{"compound": "CsTl₂NbSe₄", "space_group": "I-42m", "method": "PET-MAD-S 1.6 (machine-learned potential)", "GH [GPa]": 5.45, "Young's modulus E in the Hill approximation [GPa]": 14.91, "elastic stiffness constant C11 [GPa]": 45.24, "elastic stiffness constant C12 [GPa]": 9.56, "elastic stiffness constant C13 [GPa]": 6.32, "elastic stiffness constant C33 [GPa]": 35.71}
{"compound": "CaAlF₆", "space_group": "Fm-3m", "method": "PBEsol", "remark": "without LO-TO splitting", "highest Γ-point phonon frequency [1/cm]": 581}
{"compound": "NbPtGa", "space_group": "F-43m", "system": "under uniaxial strain of -1% in the [001] direction", "method": "r²SCAN", "average volume per atom [Å3/atom]": 18.2}
{"compound": "LaYV₂O₈", "space_group": "I-4", "system": "-2% (100) biaxial strain", "method": "r²SCAN", "lowest optical phonon frequency at Γ (imaginary shown as negative) [1/cm]": 115.6, "ε∞ (isotropic average)": 4.618, "long-wavelength refractive index n∞ averaged over polarisation directions": 2.149}
{"compound": "In₃SeS", "space_group": "P2/m", "method": "HSE06", "density of states N(E) averaged over approximately EF ± 0.4 eV [states/eV per atom]": 0.159, "excess enthalpy over a mechanical mixture of R-3m In₃Se₂ and R-3m In₃S₂ [meV per atom]": 5.025}
{"compound": "tungstenite (WS₂)", "space_group": "P6₃/mmc", "system": "[0001]–[1-100] shear strain: +4.5%", "method": "rev-vdW-DF2", "remark": "without LO-TO splitting", "highest Γ-point phonon frequency [1/cm]": 433, "lab value": "unstrained WS2 (P63/mmc): highest zone-centre phonon 438.3 cm⁻¹ (powder, 300 K, infrared reflectance)"}
{"compound": "CuGaTe₂", "space_group": "R-3m", "method": "r2SCAN+D4", "average volume per atom [Å3/atom]": 22.2}
{"compound": "MgCdZn2S4", "space_group": "I-42m", "system": "+0.75% uniaxial strain along [110]", "method": "r²SCAN", "cell length a [Å]": 5.572, "cell parameter along the c axis [Å]": 11.21, "theoretical density [g/cc]": 3.778, "average nearest-neighbour interatomic distance [Å]": 2.387, "minimum distance from Zn to its nearest neighbors [Å]": 2.354, "distance from zinc to the furthest atom in its first coordination sphere [Å]": 2.359}
{"compound": "PdAuCuSn₂", "space_group": "P3m1", "method": "PET-OMat-S (machine-learned potential)", "incompressibility [GPa]": 88}
{"compound": "ordered Cd₀.₈Hg₀.₂S", "space_group": "I-4m2", "method": "Stillinger-Weber (force field)", "GH [GPa]": 37.69, "Young's modulus E in the Hill approximation [GPa]": 94.14, "elastic stiffness constant C11 [GPa]": 115.6, "elastic stiffness constant C12 [GPa]": 29.45, "elastic stiffness constant C13 [GPa]": 41.85, "elastic stiffness constant C33 [GPa]": 104.7}
{"compound": "Pb₃CdTe₄", "space_group": "C2/m", "method": "PBEsol", "remark": "doubtful", "static k value": 120.8}
{"compound": "TaMo₃Se₇Te", "space_group": "P3m1", "method": "HSE06+D3(BJ)", "density of states N(E) averaged over approximately EF ± 0.4 eV [states/eV per atom]": 0.178, "GH [GPa]": 49.20, "Young's modulus E in the Hill approximation [GPa]": 118.5, "elastic stiffness constant C11 [GPa]": 202.2, "elastic stiffness constant C12 [GPa]": 50.21, "elastic stiffness constant C13 [GPa]": 15.02}
{"compound": "LN-type ZnSnO₃", "system": "+1% (11-20) biaxial strain", "method": "EV93", "ε∞ (isotropic average)": 4.456, "long-wavelength refractive index n∞ averaged over polarisation directions": 2.111}
{"compound": "ordered PtGa₀.₂₅Al₀.₇₅", "space_group": "P4/mmm", "method": "PBEsol", "average volume per atom [Å3/atom]": 14.4}
{"compound": "Au₆BSn₂", "space_group": "Fm-3m", "system": "with the lattice vectors of Ni₆BSn₂", "method": "PBEsol", "remark": "doubtful", "density of states N(E) averaged over approximately EF ± 0.2 eV [states/eV per atom]": 0.319}
{"compound": "Pb₄Cd₂Se₃Te₃", "space_group": "Cm", "method": "PBEsol", "incompressibility [GPa]": 52}
{"compound": "Ba₂Cd₂As₂O", "space_group": "I4/mmm", "method": "MACE-MPA-0 (machine-learned potential)", "lowest optical phonon frequency at Γ (imaginary shown as negative) [1/cm]": 17.77}
{"compound": "SrAuCuSi₂", "space_group": "I-4m2", "system": "under uniaxial strain of +0.8% in the [001] direction", "method": "PET-OMAD-S (machine-learned potential)", "lowest optical phonon frequency at Γ (imaginary shown as negative) [1/cm]": 70.98}
{"compound": "NaSr₂O₆I", "space_group": "R-3", "method": "HSE06+BSE", "binding energy E_bind of the lowest momentum-direct exciton [eV]": 1.604, "n at 589 nm including e–h interaction": 1.882}
{"compound": "Cu₅In", "space_group": "P-62m", "method": "HSE06", "ΔHf [eV atom⁻¹]": -0.02}
{"compound": "GeSi₂", "space_group": "I4₁/amd", "method": "r²SCAN", "theoretical minimum direct band gap [eV]": 0.651}
{"compound": "Re₂MoS₅Se", "space_group": "Cm", "method": "rVV10", "remark": "without LO-TO splitting", "highest Γ-point phonon frequency [1/cm]": 397}
{"compound": "B1 YN", "system": "under uniaxial strain of +1.5% in the [001] direction", "method": "PET-OMAD-S (machine-learned potential)", "lowest optical phonon frequency at Γ (imaginary shown as negative) [1/cm]": 174.9}
{"compound": "MoIr₂Al", "space_group": "P4/mmm", "system": "with the lattice vectors of MoNi₂Al", "method": "SCAN", "theoretical energy gap [eV]": 0.00}
{"compound": "Zr₈Fe₃Ge", "space_group": "P422", "method": "PET-OMat-S (machine-learned potential)", "remark": "doubtful: it relaxed to a cell whose proportions differ from the given one's by over 8%", "lowest optical phonon frequency at Γ (imaginary shown as negative) [1/cm]": 73.32}
{"compound": "MgHfO3", "space_group": "R3c", "method": "mTASK", "theoretical energy gap [eV]": 7.00}
{"compound": "MgCd₃S₃Se", "space_group": "P3m1", "system": "-2.4% (0001) biaxial strain", "method": "PET-MAD-S 1.6 (machine-learned potential)", "average volume per atom [Å3/atom]": 24.9}
{"compound": "TaRuAs", "space_group": "F-43m", "method": "LDA", "theoretical minimum direct band gap [eV]": 1.059}
{"compound": "NaNiTiS₄", "space_group": "Cm", "system": "at a pressure of 2.5 GPa", "method": "PBEsol+DMFT", "theoretical energy gap [eV]": 0.00}
{"compound": "HgZn5Te6", "space_group": "P3m1", "method": "WC", "average volume per atom [Å3/atom]": 28.9}
{"compound": "Rh₃Ru", "space_group": "Pm-3m", "system": "with the lattice vectors of Rh₃Co", "method": "OFR2", "density of states N(E) averaged over approximately EF ± 0.2 eV [states/eV per atom]": 1.104, "mean Fermi velocity ⟨vF⟩ [10⁵ m/s]": 5.536}
{"compound": "Rh₂NiInB", "space_group": "P4/mmm", "method": "r2SCAN+rVV10", "remark": "doubtful: the average over energy may be far from the value at the Fermi level itself, and can even change the other way", "density of states N(E) averaged over approximately EF ± 0.2 eV [states/eV per atom]": 0.183}